Simulation summary

DFT (PBEsol) predicts that the (111) surface of fluorite-type SrCl2 (Fm-3m) (8.0 Å film) has a distance between the film's outermost nuclei of 6.139 Å.

r2SCAN meta-GGA gives BiAu$_2$In(11$\bar{2}$0) (P$\bar{6}$m2) (4.4-Å-thick slab) a work function of 4.24 eV.

r2SCAN meta-GGA predicts that NiFeB$_2$(010) (Pmc2$_1$) (11.7-Å-thick slab) has a density of states within about 0.2 eV of the Fermi level of 0.390 states/eV per atom, a spin polarisation near the Fermi level of -23.54 % and a largest spin moment on one atom of 1.824 μB.

DFT (PBEsol) gives the (010) surface of RhCo2 (Immm) (9.0 Å film) a work function of 4.76 eV.

DFT (PBE) predicts that In$_2$PSb(11$\bar{2}$0) (P3m1) (4.4-Å-thick slab) has an ionization energy of 5.22 eV.

DFT (PBEsol) predicts that zinc-blende ZnSe(110) (F$\bar{4}$3m) (13.9-Å-thick slab) has a calculated smallest direct gap of 1.653 eV. In experiments on bulk ZnSe (F-43m), the band gap is 2.7 eV (bulk).

DFT (PBE) predicts that Ni4SiGeO8 (F-43m) has a calculated band gap of 0.78 eV.

PW91 predicts that a (0001) film of Si3N4 (about 7 Å thick, with P for the outermost N) has an ionization energy of 5.84 eV.

r2SCAN+D3(BJ) gives α-BeI$_2$ a volume of 34.4 Å³/atom. Measurements on BeI2 (Ibam) find a volume of 34.29 Å³/atom (diffraction).

LDA (VWN) gives a sheet of CdCl$_2$ (R$\bar{3}$m) (number of layers: 1) a calculated band gap of 3.69 eV. Experimentally, bulk CdCl2 (R-3m) has a band gap of 6.4 eV (single crystal, near-normal-incidence reflectance).

PET-OMat-S (machine-learned potential) predicts that Ba$_4$KCsAs$_2$Br$_4$ (Imm2) has a shear modulus (Hill average) of 9.99 GPa, a Young's modulus (Hill average) of 25.73 GPa, a highest zone-centre vibration of the computed cell of 171.8 cm⁻¹ and an energy of mixing from CsBa2AsBr2 and KBa2AsBr2 in the P-6m2 structure of 2.071 meV/atom.

HSE06@PBE gives ZrHf$_3$Sr$_4$O$_{12}$ (P4/m) a calculated band gap of 5.83 eV.